Within phonons alone in r²SCAN, at 300 K, Zr₄InC₂S (P6̄m2, hexagonal) is found to have a r2SCAN electron mean free path at 300 K of 16.6 nm.
Within DFT (r2SCAN), K2Ag3Cl (P321) is found to have a minimum ħω_p over polarizations of 0.74 eV, a solar absorptance of a flat surface of 36 %, a plasmonic figure of merit −ε′/ε″ at 633 nm of 1.64, a spectral reflectance at 633 nm of 71 % and a T_vis (daylight, 10 nm thick film) of 86 %.
Within r²SCAN, of the electrons alone, KLiZnS₂ (I4̄m2, tetragonal) is found to have a n of 2.021 and a birefringence magnitude of 0.161.
Within PET-OMAD, Reuss's bound at 300 K (on a structure that the potential relaxed and DFT didn't), SrAgHg (Imm2) is found to have a bulk modulus in the Reuss approximation at 300 K computed with a machine-learned force field of 35 GPa.
Within DFT (r2SCAN), γ-TeO₂ (remark: without LO-TO splitting) is found to have a top zone-centre optical mode of 812 cm-1. As measured, TeO2 (alpha-TeO2 tetragonal, P41212) has a highest zone-centre phonon of 784 cm⁻¹ (single crystal, polarized Raman).
ordered Ta₀.₅Nb₁.₅O₅ (P1, triclinic) was studied in hybrid DFT (HSE06), where its calculated min. direct gap equals 4.33 eV.
Ba₂PbI₆ (Immm, orthorhombic) was studied in r²SCAN+rVV10, where its net spin moment equals 0.00 μ_B/atom.
Within r²SCAN+rVV10, LiBe2F5 (C2) is found to have an enthalpy of formation of -3.38 eV/atom.
Within r²SCAN+U, Ni₂InSbO₆ (R3, rhombohedral) is found to have a site magnetic moment (max.) of 1.71 Bohr magnetons, a magnetization of 0.00 T and a min(E_non-FM) − EFM of -2.3 meV per magnetic atom. In experiments on Ni2InSbO6 (R3), the ordered moment is 1.89 μB (trigonal corundum-related Ni3TeO6 type, for Ni, 1.7 K, neutron powder diffraction).
CsBrF₆ (R3̄, rhombohedral) (gap: own, wavelength: 589, thickness: 500) was studied in r²SCAN+rVV10 with independent particles and r²SCAN+rVV10's gap, where absorption reaches 1 per μm, where its threshold energy hν for an absorption coefficient of 1 per micron equals 4.30 eV.
LaInTe2 (R-3m) was studied in r²SCAN, of the electrons alone, at long wavelengths, where its birefringence magnitude equals 0.123 and its n equals 3.135.
Within hybrid DFT (HSE06), chalcopyrite CuGaTe2 (I-42d) is found to have a calculated min. direct gap of 1.32 eV. Experimentally, it has a band gap of 1.24 eV (at about 300 K).
BaLuCuSe₃ (Cmcm, orthorhombic) was studied in PBE, averaged at 300 K, where its average hole effective mass equals 0.686 m_e.
Within DFT (r2SCAN), LaZnPO (P3m1) is found to have an atomic volume of 18.4 Å³/atom.
CuPdTe₃ (R3m, rhombohedral) was studied in r²SCAN with spin-orbit coupling, where its r2SCAN mean spin splitting at EF equals 74 meV.
zincblende BeTe was studied in r²SCAN+rVV10, where its enthalpy of formation equals -0.46 eV/atom.
Within r²SCAN+rVV10, Pd2TeI2 (Cccm) is found to have a net spin moment of 0.00 μ_B/atom.
LiCuO₂ (P2₁/c, monoclinic) (gap: HSE06, wavelength: 589, thickness: 500) was studied in r²SCAN+rVV10, where its calculated Kane energy at the minimum direct band gap equals 0.00 eV.
TlInSe₂ (R3̄m, rhombohedral) was studied in DFT (r2SCAN), where its calculated density equals 7.27 g cm⁻³, its energy relative to the most stable decomposition products equals 25 meV per atom and its cohesive energy equals 3.04 eV/atom. When TlInSe2 (tetragonal, I4/mcm) is measured, the density is 7.18 g/cm³ (single crystal, 293 K).
Within DFT (r2SCAN), Ba₂PCl (R3̄m, rhombohedral) is found to have a net spin moment of 0.00 μ_B/atom.
Within DFT (r2SCAN), LaOsN₂ (P4/mmm, tetragonal) is found to have an electrical resistivity at 300 K of 12.1 μΩ·cm.
Within DFT (r2SCAN), V₂CN (R3̄m, rhombohedral) is found to have a net spin moment of 0.00 μ_B/atom.
Within PBEsol with the coupling to phonons, ZrOsSb (F4̄3m, cubic) is found to have a Sommerfeld constant γ of 16.49 mJ/(mol K²).
Y2AsO4(N3) (P-1) was studied in r²SCAN+rVV10, where its atomic volume equals 14.2 Å³/atom.